First-principles data

Compound  Space group  Case  Theory  Result  experimental value
KNbO3  Pm-3m  -  r²SCAN0  formation energy from the elements -2.78 eV per atom  KNbO3 (orthorhombic perovskite, Amm2): formation enthalpy -1336 kJ/mol (powder, 298 K, oxide melt solution calorimetry with thermochemical cycle)
t-zirconia  -  -  RPBE  formation energy from the elements -3.19 eV per atom  ZrO2 (phase not stated): formation enthalpy -1101 kJ/mol, or -3.804 eV/atom (298 K)
SnGeS3  P21/c  on the r2SCAN+rVV10 structure  DD-r²SCANH with spin-orbit coupling  computed minimum direct energy gap 2.57 eV  band gap 2.23 eV
Sn3CdCs2Se8  P2_12_12_1  -  r²SCANh  formation energy from the elements -0.82 eV per atom  -